Calculated properties

NiPtAs4 [P2_1/c, #14] / PW91 / formation energy: -0.37 eV atom⁻¹
Ga5N2P2As [R3m, #160] / PBE / average DOS within approximately ±0.2 eV of the Fermi level: 0.060 states/eV per atom
(11-20)-oriented hexagonal molybdenum phosphide surface, thickness t = 8.0 Å / PBEsol / electron work function: 4.58 eV
6H-zinc(II) sulfide / PBE0 / calculated largest spacing between adjacent energy levels near the Fermi level: 4.212 eV / calculated HOMO-LUMO gap: 4.212 eV [expt.: band gap = 3.84 eV (6H)]
Mn2AgAl [P4/mmm, #123], Cu substituting for Mn (Cu_Mn), 6.25% Cu-doped / LDA (remark: not the ground state) / average DOS within approximately ±0.4 eV of the Fermi level: 0.850 states/eV per atom / DOS spin polarization near EF: -18.74 % / net spin magnetization integrated over the cell: 38.38 μB / max. atomic spin moment ms: 2.577 μB
MoSSe [P-6m2, #187], As substituting for Se (As_Se), sublattice concentration 1/8 / optB86b-vdW (remark: doubtful) / net spin magnetization integrated over the cell: 0.228 μB / max. atomic spin moment ms: 0.033 μB
ordered CuGa0.5Al0.5O2 [P-3m1, #164], neutral vacancy on the Ga sublattice (V_Ga), periodic cell with 32 atoms / PBEsol / net spin magnetization integrated over the cell: 2.999 μB / max. atomic spin moment ms: 0.232 μB
Nb4CNS2 [P-3m1, #164] / PBE / lowest q = 0 optical phonon frequency ν_opt (minus sign if imaginary): 81.19 cm-1
(11-20)-oriented LiNbO3-type zinc metagermanate surface [R3c, #161], thickness t = 10.1 Å / PBEsol+D3 / ionization potential: 6.96 eV
rhombohedral Sb2Te3 [R-3m], Bi substituting for Te (3-fold site), under +3% of biaxial strain in the (0001) plane, 8.33% Bi / PBE+D3(BJ) / lattice constant a: 4.402 angstrom / lattice parameter c: 28.81 angstrom / average of the 3 shortest interatomic distances from the doping site: 3.096 angstrom / ΔV_atom/V_atom: -0.305 %
CoNiSi4 [P4/mmm], (101) surface, 9.2 Å film / SevenNet-l3i5 (machine-learned potential) / E_surf: 1.18 J/m^2
(100)-oriented ordered Hf0.5Zr0.5N surface [Pmmn, #59], thickness t = 6.3 Å / PBEsol / electron work function: 3.86 eV
(100)-oriented lanthanum tantalate surface [I-4m2, #119], thickness t = 6.0 Å / PBE / E_surf: 0.62 J/m^2
MnCo2 [P-3m1], (0001) surface, 5.9 Å film / PBEsol (remark: doubtful) / average nearest-neighbor distance ⟨dNN⟩: 2.362 angstrom / vertical distance between the film's topmost and bottommost nuclei: 3.814 angstrom / shortest interatomic contact: 2.362 angstrom
Ta3W3N4 [P4mm, #99], O substituting for N (O_N) (site 4 of 4), 25% O-doped / r2SCAN / lattice constant a: 3.038 angstrom / lattice parameter c: 12.74 angstrom / average of the 6 shortest interatomic distances from the doping site: 2.241 angstrom / ΔV_atom/V_atom: 0.571 %
YRu3B2 [P6/mmm, #191], neutral vacancy on the Y sublattice (V_Y), 36-atom cell, chemical potentials of the pure elements / MACE-MPA-0 (machine-learned potential) / formation energy E_f: 3.42 eV
sodium tantalum oxide [R3c, #161] / r2SCAN (remark: doubtful: it includes the strain energy of another functional's geometry) / formation energy: -2.93 eV atom⁻¹ [expt.: NaTaO3 (orthorhombic perovskite, Pnma): formation enthalpy = -1378 kJ/mol (powder, 298 K, oxide melt solution calorimetry with thermochemical cycle)]
WSSe [Cm], sheet, 2 layers / PBE+D3(BJ) (remark: doubtful) / electron affinity: 3.94 eV
body-centered cubic molybdenum / PET-OMat-S (machine-learned potential) / volume: 15.8 Å3/atom [expt.: volume = 15.58 Å³/atom (diffraction)]
tantalum metal, (001)-oriented film, thickness ~10 Å, Au replacing the outermost Ta atoms / SCAN / calculated VBM–CBM gap: 0.00 eV
(010)-oriented ordered Zr0.5Ti0.5O2 surface [P2_12_12, #18], thickness t = 10.3 Å / PET-MAD-S 1.6 (machine-learned potential) / E_surf: 1.28 J/m^2
ordered AlIn0.5Ga0.5O3 [R3, #146] / HSE06@PBE / calculated VBM–CBM gap: 5.07 eV
L10 NiCu / LDA / average band velocity magnitude at EF: 2.849 10⁵ m/s
α-ThSi2-type lanthanum disilicide, In substituting for Si (In_Si), sublattice concentration 1/20 / PBE+D3(BJ) (remark: doubtful: it includes the strain energy of another functional's geometry) / substitutional energy: 0.69 eV
silver subfluoride (Ag2F) [P-3m1, #164], Cd substituting for Ag (Cd_Ag), sublattice concentration 1/18 / r2SCAN / average DOS within approximately ±0.4 eV of the Fermi level: 0.129 states/eV per atom
ordered SnS1.25Te0.5Se0.25, atomically thin sheet / PBEsol (remark: doubtful) / electron work function: 5.14 eV
(001)-oriented orthorhombic barium hydride surface, thickness t = 3.9 Å / PBE (remark: doubtful: it includes the strain energy of another functional's geometry) / E_surf: 0.43 J/m^2
HfNiSi4 [C2/m] / PET-OMat-S (machine-learned potential) / volume: 15.7 Å3/atom
(010)-oriented ordered ZnS0.2Se0.6Te0.2 surface [Imm2, #44], thickness t = 6.0 Å / SevenNet-l3i5 (machine-learned potential) / E_surf: 0.34 J/m^2
LiAuI4 [P2_1/c, #14], atomically thin sheet, 1 layer thick / PBE+D3(BJ) / ionization potential: 6.05 eV
ordered W0.75Mo0.25STe0.5Se0.5 [Pm, #6] / MACE-MPA-0+D3(BJ) (machine-learned potential) / volume: 20.0 Å3/atom
(10-10)-oriented ZrV2N3 surface [P-3m1, #164], thickness t = 5.2 Å / PBEsol / E_surf: 2.27 J/m^2